First-principles data

| formula | symmetry | system | method | remark | result | experiment |
|---|---|---|---|---|---|---|
| rock-salt TiN | - | - | r²SCAN | - | atomic volume 9.5 Å³ per atom | volume 9.49 Å³/atom (diffraction) |
| Hf3Fe3Pb2Ge | P-6 | - | SevenNet-0 (machine-learned potential) | - | incompressibility 102 GPa | - |
| K3NaSe2O6 | P-3 | - | WC | - | atomic volume 17.2 Å³ per atom | - |
| ZnCdSn2As2P2 | P1 | - | PET-OMat-S (machine-learned potential) | - | G_VRH 29.07 GPa; E_Hill 73.63 GPa; Γ-point frequency of the computational cell's topmost phonon branch 313.3 cm⁻¹; ΔE_mix vs. Cc ZnSnAsP and Cc CdSnAsP 6.392 meV/atom; ν (Hill average) 0.267; polycrystalline longitudinal sound velocity 4.291 km s⁻¹ | - |
| AuNiO2 | P-4m2 | point defect Cl(O) (next to 4 Ni), 6.25% Cl-doped | GGA-PBEsol | - | lattice constant a 2.966 Å; c 11.16 Å; average bond length at the dopant site (4 nearest neighbors) 2.091 Å; lattice volume change on a per-atom basis 4.074 % | - |
| orthorhombic Sr2Si | Pnma | (010) face, 5.2 Å thick | GGA-PBEsol | doubtful: it includes the strain energy of another functional's geometry | surface energy γ 0.45 J/m² | - |
| Ni3Si | R-3m | at a (111) biaxial strain of +1.2% | GGA-PBEsol | - | lattice constant a 4.953 Å; c 5.949 Å | - |
| La2Sb | I4/mmm | Ge substituting for Sb, under +1.6% of biaxial strain in the (001) plane, 25% Ge | r²SCAN+D3(BJ) | - | DOS within ~0.4 eV of EF 1.058 states/eV per atom | - |
| Pd2PtCo3O6 | C2/m | - | LDA+U | doubtful: it includes the strain energy of another functional's geometry | ΔE_mix vs. R-3m PdCoO2 and R-3m PtCoO2 1.953 meV/atom | - |
| ZrHfO4 | I-4m2 | (100) face, 4.0 Å thick | HSE06@PBE | - | calculated VBM–CBM gap 6.28 eV | - |
| Ga2AlAs2Sb | I-4m2 | (100) face, 8.4 Å thick | GGA-PBE | - | EA 3.97 eV | - |
| delta-WN | - | (11-20) face, 7.1 Å thick | GGA-PBEsol | - | surface energy γ 2.16 J/m² | - |
| Pb6SSe5 | P2/m | - | GGA-PBE | - | incompressibility 48 GPa | - |
| LiZrTa | P6_3/mmc | (10-10) face, 12.4 Å thick | GGA-PBE | - | surface energy γ 1.31 J/m² | - |
| fluorite-type LuH2 | Fm-3m | neutral H interstitial, 24-atom cell | PBE+D3(BJ) | - | DOS within ~0.4 eV of EF 0.175 states/eV per atom | - |
| SrCa3O4 | R-3m | (11-20) face, 6.9 Å thick | SevenNet-l3i5 (machine-learned potential) | - | surface energy γ 1.25 J/m² | - |
| HfZrO3Te | Pmm2 | isolated sheet, 1 ML | DFT-LDA | doubtful | EA 4.23 eV | - |
| Sc2InGaO6 | R3 | - | GGA-PBEsol | - | incompressibility 186 GPa | - |
| Ge2Si3C3Sn2 | P3m1 | - | r²SCAN | - | DOS within ~0.4 eV of EF 0.078 states/eV per atom | - |
| β-Ga2O3 | - | - | PBEsol+D3 | - | calculated VBM–CBM gap 2.21 eV | band gap 4.9 eV (monoclinic) |
| 15R-ZnS | - | (11-20) face, 7.6 Å thick | GGA-PBEsol | - | surface energy γ 0.50 J/m² | - |
| orthorhombic GeS | Pnma | - | DFT-LDA | - | calculated VBM–CBM gap 1.00 eV | band gap 1.8 eV (orthorhombic) |
| CdCr2Se4 | I4_1/amd | point defect As(Se), 1 out of 16 | r²SCAN | - | M_tot per cell 23.02 μB; largest atomic spin magnetic moment 3.171 μB | - |
| Nb2C | P-3m1 | point defect N(C), 1 out of 9 | GGA-PBE | - | substitution energy E_sub -1.10 eV | - |
| CdZn3O4 | Cm | - | SevenNet-0 (machine-learned potential) | - | ΔHf -1.34 eV atom⁻¹ | - |
| GaAlN2 | Cm | - | GGA-PBEsol | - | lattice constant a 16.34 Å; lattice constant b 3.146 Å; c 5.094 Å | - |
| LaFeSi | P4/nmm | - | revPBE | doubtful: it includes the strain energy of another functional's geometry | ΔHf -0.54 eV atom⁻¹ | - |
| HgZnSSe | P3m1 | - | GGA-PBEsol | - | lattice constant a 4.023 Å; c 6.786 Å; mass per unit volume 6.580 g/cm³; mean nearest-neighbour distance 2.441 Å; shortest interatomic distance d_min 2.410 Å | - |
| GaN | R-3m | (11-20) face, 6.3 Å thick | GGA-PBEsol | - | ionisation energy 4.30 eV | GaN (P63mc): ionisation energy 7.5 eV (p-type; sum of electron affinity and band gap) |
| HfZr3 | P6_3/mmc | (0001) face, 5.1 Å thick | revPBE | doubtful: it includes the strain energy of another functional's geometry | surface energy γ 1.50 J/m² | - |
| PbCdSeTe | R3m | (11-20) face, 8.7 Å thick | GGA-PBE | - | ionisation energy 5.11 eV | - |
| post-perovskite CaPtO3 | - | neutral point defect Ca(Pt), supercell size: 30 atoms | GGA-PBE | - | largest atomic spin magnetic moment 0.272 μB | - |